Simulation summary

r2SCAN+rVV10 run on CuAu-type NiPt finished: density = 16.25 g/cm³, energy above competing phases = -14 meV/atom, cohesive energy = 5.64 eV/atom, states at Fermi level = 1.00 per eV per atom
DFT (LDA) run on Co3O2(BO3) [Pbam], compare: mixture finished: volume in LDA = 8.26 Å³ per atom, formation energy in LDA = -1.488 eV per atom, largest moment on an atom in LDA = 1.55 μB [experiment: volume 9.47 Å³/atom (diffraction)]
r2SCAN, with independent particles run on La6Mg23P [Fm-3m] finished: film's extinction coefficient k at 193 nm = 1.56, film's refractive index n at 193 nm = 0.40
phonons alone in PBEsol, at 300 K run on V3B2 [P4/mbm] finished: mean free path of electrons at 300 K = 15.8 nm